DFT results

G0W0 from HSE06 predicts that zinc-blende AlP (F-43m) (on the r2SCAN structure) has a calculated bandgap of 2.85 eV. When it is measured, the band gap is 2.45 eV (zincblende, 298 K, indirect).

B3LYP predicts that MoCdTeO6 (P-421m) has a calculated bandgap of 4.94 eV. In the lab, it shows a band gap of 3.59 eV (tetragonal).

LC-ωPBE predicts that InI (Cmcm) (on the r2SCAN+rVV10 structure) has a calculated bandgap of 5.17 eV.

SCAN gives CuSCN (Pbca) a calculated bandgap of 2.58 eV. Measurements on CuSCN (phase not stated) find a band gap of 3.4 eV (p-type).

PBE0 predicts that BiO4I (Pca21) (on the r2SCAN+rVV10 structure) has a calculated bandgap of 4.25 eV. In the lab, BiO4I (Pca21) shows an optical gap of 3.13 eV (orthorhombic, powder, indirect, Tauc plot, UV-vis diffuse reflectance).

PBE gives ZrCuCsS3 (Cmcm) a calculated bandgap of 0.67 eV. Experimentally, it has a band gap of 1.42 eV (diffuse reflectance).

LAK predicts that chalcopyrite AgAlS2 (I-42d) has a calculated bandgap of 2.80 eV. Experiment gives AgAlS2 (I-42d) a band gap of 3.13 eV (chalcopyrite).

r2SCAN predicts that SnSr2Se5 (P21212) has a calculated bandgap of 1.35 eV.

revPBE predicts that chalcopyrite GaAgS2 has a calculated bandgap of 0.96 eV. In the lab, GaAgS2 (I-42d) shows a band gap of 2.69 eV (chalcopyrite, 300 K, direct).

B3LYP gives bowieite (Rh2S3) (on the r2SCAN structure) a calculated bandgap of 1.52 eV. In the lab, it shows a band gap of 0.8 eV (orthorhombic, thermal gap).

DD-RSH-CAM with spin-orbit coupling gives InNaO2 (R-3m) (on the r2SCAN structure) a calculated bandgap of 5.10 eV. Experiment gives it a band gap of 3.9 eV (powder).

HSE06+D3 gives monoclinic GaTe a calculated bandgap of 1.52 eV. Measurements on it find a band gap of 1.66 eV (layered, 300 K).

G0W0 from HSE06 gives Sc2ZnS4 (Fd-3m) (on the r2SCAN structure) a calculated bandgap of 2.28 eV. As measured, it has a band gap of 2.07 eV (powder, diffuse reflectance).

HSE06, corrected for spin-orbit coupling gives Bi3O4Cl (C2/c) a calculated bandgap of 3.44 eV. In the lab, it shows a band gap of 3.16 eV (powder, optical absorption edge).

HSE06 predicts that Li2SO4·H2O (P21) has a calculated bandgap of 7.57 eV.

QSGW with the vertex predicts that 2H-MoSe2 (on the r2SCAN+rVV10 structure) has a calculated bandgap of 1.33 eV. As measured, it has a band gap of 1.1 eV (2H, bulk, indirect).